Simulation summary

formula; space group; system; observed; functional; remark; result
Ti2Co2GeSi; Pmn21; -; -; DFT (PBE); -; density of states within about 0.4 eV of the Fermi level 0.801 states/eV per atom
Ga2TeSe; P3m1; -; -; rev-vdW-DF2; without LO-TO splitting; top optical phonon 282 cm-1
Li2SrGeS4; I-42m; (001)-plane biaxial strain: -0.8%; -; DFT-LDA; -; "hole mass (harmonic mean over directions) 0.741 m_e; energy relative to the unstrained cell 0.856 meV/atom; mean in-plane stress, positive in tension -0.799 GPa"
B20 cobalt monosilicide; -; -; C11 = 345.3 GPa (single crystal, 300 K), C12 = 131.3 GPa (single crystal, 300 K), C44 = 115.9 GPa (single crystal, 300 K); DFT (PBEsol); -; "shear modulus (Hill average) 128.3 GPa; Young's modulus (Hill average) 327.2 GPa; elastic constant C11 408.1 GPa; elastic constant C12 159.1 GPa; elastic constant C44 131.0 GPa"
Sr2HfZrO6; C2/m; -; -; DFT (PBEsol); -; "density 6.601 g/cm³; mean distance to the nearest neighbour 2.158 Å; lattice constant a 9.973 Å; lattice constant b 5.782 Å; lattice constant c 5.800 Å; β of the conventional cell 125.5 °"
PdAuPb4; I422; (001)-plane biaxial strain: -1.2%; -; DFT (PBE); -; volume 25 Å³/atom
HfMoRu2N2; P4mm; -; -; DFT (PBEsol); -; density of states within about 0.2 eV of the Fermi level 0.762 states/eV per atom
BiSbS3; R3m; -; -; PBE+D3(BJ); -; "elastic constant C33 40.70 GPa; elastic constant C44 24.06 GPa"
ScGe2SbTe5; P3m1; -; -; rev-vdW-DF2; -; hole mass (harmonic mean over directions) 0.128 m_e
ScAlO3; Cm; -0.75% biaxial strain in the (100) plane; unstrained ScAlO3 (Pnma): volume = 9.30 Å³/atom (293 K, diffraction); PET-OMat-S+D3(BJ) (machine-learned potential); -; volume 11 Å³/atom
Sc2Bi2As3Br3; C2/m; constrained to the Sc2Bi2As3I3 lattice; -; DFT-LDA; -; density of states within about 0.2 eV of the Fermi level 0.139 states/eV per atom
sodium lutetium sulfide; R-3m; +4.5% [1-100] uniaxial strain; -; DFT (PBEsol); -; lowest optical phonon at the zone centre (negative if imaginary) 111.3 cm⁻¹
ZrMoN2; P3m1; -; -; r2SCAN meta-GGA; -; volume 11 Å³/atom
Ba2ZrTiO6; P4/mmm; (100)-plane biaxial strain: +3%; -; PET-MAD-S 1.6 (machine-learned potential); -; "energy relative to the unstrained cell 24.32 meV/atom; mean in-plane stress, positive in tension 8.974 GPa"
InGa3Al2P6; Pm; +1.5% [010] uniaxial strain; -; r2SCAN meta-GGA; -; hole mass (harmonic mean over directions) 0.279 m_e
GaVC2; P3m1; (0001)-plane biaxial strain: +1%; -; r2SCAN meta-GGA; doubtful: the average over energy may be far from the value at the Fermi level itself, and can even change the other way; density of states within about 0.4 eV of the Fermi level 0.319 states/eV per atom
Ge3Si3N8; Pm; -1% [001] uniaxial strain; -; PBEsol+D3(BJ); -; mean electron mass 0.38 m_e
Ta2VMn; P2/m; (001) biaxial strain, ε_∥ = +2%, ε_⊥ = 0; -; DFT (PBE); -; computed band gap 0.0 eV
TiSi6C7; R3m; -0.75% [0001] uniaxial strain; -; vdW-DF-C09; -; computed smallest direct gap 1.429 eV
CoV2RuO6; R3; -1% biaxial strain in the (0001) plane; -; r2SCAN meta-GGA; doubtful; net moment 0.5 μB/atom
SnAsGe2; Pmm2; -; -; DFT (PBE); -; "density of states within about 0.2 eV of the Fermi level 0.392 states/eV per atom; mean Fermi velocity 9.604 10⁵ m/s"
YAlB2N4; Pm; -; -; DFT (PBE); doubtful; mean electron mass 1.09 m_e
PtPdGeSi; P21/m; (100)-plane biaxial strain: +1%; -; r2SCAN meta-GGA; -; "lattice constant a 5.610 Å; lattice constant b 3.642 Å; lattice constant c 6.203 Å; density 10.54 g/cm³; mean distance to the nearest neighbour 2.452 Å; shortest distance from Si to its first shell of neighbours 2.405 Å"
Si3GeO8; R-3; -; -; HSE06@PBE; -; computed band gap 4.7 eV